First-principles data

Calculations on the (100) surface of ε-Cu3Sn in Pmmn (4.3 Å film) with LDA (remark: doubtful: it includes the strain energy of another functional's geometry) yield a surface energy σ of 1.5 J m⁻².
With PBE, we obtain for the neutral O vacancy (V_O) (next to 2 Ge and 1 Sn) in ordered Sn0.25Ge0.5Si0.25O2 in Cmm2 (24-atom simulation cell) a mean outward relaxation of the nearest neighbours around the defect of -0.087 Å and a displacement d_max of the most displaced host atom of 0.285 Å.
Calculations on the neutral C vacancy (V_C) in calcite (CaCO3) (relative to the pure elements, supercell of 40 atoms) with r2SCAN+rVV10 (remark: doubtful: it includes the strain energy of another functional's geometry) yield an E_f of 7.0 eV.
With PBE+D3(BJ), we obtain for a freestanding sheet of ordered GaTeCl0.5I0.5 in P2/m (1-layer-thick film) an effective mass of electrons of 0.43 m_e.
Calculations on Zr replacing Hf (Zr_Hf) in Hf2Au in I4/mmm (doped at 1 in 18, biaxially strained by -0.75% in the (001) plane) with PBE (remark: doubtful: it includes the strain energy of another functional's geometry) yield a substitution energy E_sub of 0.1 eV.
With PBE, we obtain for the (001) surface plane of ordered Mg0.8Zn0.2O in Immm (7.5 Å slab) an ionization energy of 4.6 eV.
With r2SCAN, we obtain for the (11-20) surface plane of ilmenite NaBiO3 in R-3 (8.4 Å slab) a computed minimum vertical band gap of 1.351 eV.
Calculations on the neutral Na vacancy (V_Na) in NaMgBO3 in C2/c (36-atom simulation cell) with SCAN (remark: doubtful: the moment doesn't fit the electron count, so bands are partly filled on this k-mesh) yield a computed widest band gap in the vicinity of the Fermi level of 4.589 eV and a computed energy gap between occupied and unoccupied states of 0.000 eV.
With optB88-vdW, we obtain for the (001) surface plane of C49 TiSi2 in Cmcm (7.1 Å slab) (remark: doubtful: it includes the strain energy of another functional's geometry) a surface energy σ of 1.7 J m⁻².
Calculations on the (100) surface plane of ordered Ga0.6Al0.4As in Imm2 (8.1 Å slab) with PBE0@PBE yield a computed electronic band gap of 2.4 eV. In experiments on Ga0.6Al0.4As (alloy, F-43m), the band gap is 1.92 eV (film, 296 K, band-edge photoluminescence peak energy, composition by AES).
With PBEsol, we obtain for L12 Pd3Pt in Pm-3m a mixing enthalpy (reference states: Pt and Pd, both in space group Fm-3m) of -19.22 meV/atom.
Calculations on BN in P-6m2 with HSE06@PBE yield a computed electronic band gap of 5.6 eV. Measurements on it find an optical gap of 6.04 eV (deep-UV cryogenic micro-photoluminescence of the exciton).